DFT results

compound, symmetry, system, method, result, observed
aluminum sulfide, Pna2₁, -, r2SCAN meta-GGA, strong optical absorption onset E_onset at 10 μm⁻¹ 3.730 eV; reflectance (589 nm) 20.43 %; index of refraction n for 589 nm light 2.649; extinction coefficient at 589 nm 0.000; index of refraction n for 193 nm light 3.123; extinction coefficient at 193 nm 1.952, -
BaSrAu₂S₂F₂, P4mm, -, DFT (PBEsol), CBM effective mass 0.27 mₑ, -
RbKAg₂Cl₆, P1̄, 8 GPa, r2SCAN meta-GGA, index of refraction n for 589 nm light 1.131; extinction coefficient at 589 nm 0.719; index of refraction n for 193 nm light 2.155; extinction coefficient at 193 nm 0.245, -
NaSrCoH6, F-43m, -, DFT (PBEsol), bulk modulus K 42 GPa, -
Fe₂ZnSi, P4/mmm, +4.5% uniaxial deformation along [001], TM, volume 11.1 Å3/atom, -
tetragonal TaRu, -, -, DFT (PBEsol), volume 15.5 Å3/atom, volume 15.37 Å³/atom (diffraction)
C₅Cl₃BrOS, P2₁/c, -, SevenNet-l3i5+D3(BJ) (machine-learned potential), volume 20.2 Å3/atom, -
FeCr₂Te₄, C2/m, -, DFT (PBEsol), E_form -0.09 eV/atom, -
Li3AgAl4O8, R-3m, -, DFT (PBEsol), lowest optical phonon frequency at Γ (imaginary shown as negative) -106.3 cm⁻¹; mean electronic dielectric constant ε∞ 3.552; directionally averaged long-wavelength refractive index 1.885; extraordinary minus ordinary refractive index 0.006, -
Fe5Pd, P-3m1, -, r2SCAN+SOC, total magnetic moment per atom 2.38 μ_B/atom, -
FeNi₂Te₄, C2/m, biaxially strained by +1% in the (100) plane, MVS, calculated energy gap 0.00 eV, -
Ca₂PdCuP₂, P6̄m2, -, HSE06 hybrid DFT, calculated energy gap 0.00 eV, -
ScHfPb, P4/nmm, -, PET-MAD-S 1.6 (machine-learned potential), E_form -0.40 eV/atom, -
TaTi2Se6, C2/m, -1.2% biaxial strain in the (001) plane, optB86b-vdW, calculated energy gap 0.00 eV, -
Mg2SnO4, I-42d, -, DFT (PBEsol), E_form -2.21 eV/atom, -
Bi2GeO5, Cmc21, "+3% biaxial strain in the (001) plane, other dimensions held", r2SCAN meta-GGA, mean nearest-neighbour (NN) spacing 1.961 Å; smallest first-neighbour distance of germanium 1.749 Å; distance from Ge to its farthest first-shell neighbor 1.802 Å, -